Computed values

CaZnSi2 in No. 166 by DFT-r2SCAN (remark: doubtful) -> DOS within ~0.2 eV of EF 0.364 states/eV per atom
Hg2SeTe in No. 122, cell parameters taken from Cd2SeTe by PET-OMat-S (machine-learned potential) -> lowest Γ-point phonon frequency excluding acoustic modes (imaginary reported as negative) 17.79 cm-1
Pt2Au in No. 139 by DFT-r2SCAN -> calculated density 20.32 g/cc, mean nearest-neighbor separation 2.785 angstrom, cell parameter a 2.812 angstrom, c lattice constant 12.13 angstrom, average distance from the Au site to its 12 nearest neighbors 2.850 angstrom
CsBrF6 in No. 166, cell parameters taken from CsClF6 by DFT-r2SCAN (remark: without LO-TO splitting) -> highest-frequency Γ mode without LO–TO splitting 564 cm-1; vs observed: unstrained CsBrF6 (R-3): highest zone-centre phonon = 562 cm⁻¹ (powder, Raman)
A15 V3Al by AM05 -> heat of formation -0.1 eV per atom
AgMn2GaSe4 in No. 121 by DFT-r2SCAN (remark: not the ground state) -> electron band mass 0.10 m_0
InAl5Sb6 in No. 21 by DFT-PBEsol -> shear modulus (VRH average) 27.16 GPa, Hill-averaged Young's modulus 69.37 GPa, Hill-averaged Poisson ratio 0.277, empirically predicted hardness HV 4.102 GPa, polycrystalline longitudinal sound velocity 4.423 km/s
Ca2HgSi in No. 225 by DFT (LDA) -> lowest Γ-point phonon frequency excluding acoustic modes (imaginary reported as negative) 92.61 cm-1